First-principles data

Compound, Space group, System, Functional, Remark, Result, measured
ilmenite-type MnSnO3, -, -, GGA-PBEsol, not the ground state; doubtful, density of states within about 0.2 eV of the Fermi energy 0.036 states/eV per atom; electron spin polarization in an energy window around EF 87.18 %, -
rhombohedral AlBAs2, #160, on the lattice of AlBP2, SevenNet-l3i5 (machine-learned potential), -, Voigt–Reuss–Hill shear modulus 29.68 GPa; E_Hill 82.23 GPa; C11 156.1 GPa; C12 77.45 GPa; C13 106.2 GPa; C33 212.7 GPa, -
monoclinic Sb5As3, #8, -, PET-MAD-S 1.6 (machine-learned potential), doubtful: it relaxed to a cell whose proportions differ from the given one's by over 8%; without LO-TO splitting, highest-frequency Γ mode without LO–TO splitting 217 cm^-1, -
hexagonal GaCoDy3Se7, #173, -, GGA-PBE, -, enthalpy of formation -1.55 eV/atom, -
NbCo2Pt, P4/mmm, -, DFT-LDA, -, density of states within about 0.2 eV of the Fermi energy 0.698 states/eV per atom; Fermi-surface average of vF 2.724 10⁵ m/s; electron spin polarization in an energy window around EF -15.04 %; maximum atom-resolved spin moment 0.343 μ_B, -
tetragonal ZnCd2S3, #119, "+3% uniaxial strain along [100], other dimensions held", GGA-PBEsol, -, directionally averaged hole effective mass (harmonic mean) 0.306 m0; strain energy 5.629 meV/atom; stress along the uniaxial loading direction (positive for tension) 2.888 GPa, -
tetragonal ordered Hf0.75Zr0.25O2, #111, -, HSE06@PBE, -, computed band-gap energy 6.41 eV, -
TaMoN2, C2/m, -1.6% uniaxial strain along [010], GGA-PBE, -, computed band-gap energy 0.00 eV, -
rock-salt PbSe, Fm-3m, at 1 GPa, GGA-PBE, -, atomic volume 29.4 Å^3/atom, "PbSe (Fm-3m) at ambient pressure: volume 28.67 Å³/atom (298 K, diffraction)"
rhombohedral GaAlO3, #148, -, GGA-PBE, -, enthalpy of formation -2.38 eV/atom, -
tetragonal ordered CdS0.4Se0.4Te0.2, #119, "-4.5% uniaxial strain along [001], other dimensions held", GGA-PBEsol, -, electron band mass 0.07 m0, -
RuZr2N3, P-3m1, -, PET-OMAD-S (machine-learned potential), -, atomic volume 10.9 Å^3/atom, -
tetragonal ordered In0.125Ga0.625Al0.25N, #119, -, GGA-PBEsol, -, atomic volume 11.6 Å^3/atom, -
tetragonal Ta2MgLi2O7, #139, -, GGA-PBEsol, -, atomic volume 11.5 Å^3/atom, -
rhombohedral ordered Sn0.5Si0.5C, #160, -, BLYP, -, computed band-gap energy 1.21 eV, -
CaMnBi2, I-4m2, "+4.5% uniaxial strain along [100], other dimensions held", GGA-PBEsol, -, magnetic moment per atom 0.00 Bohr magnetons per atom, -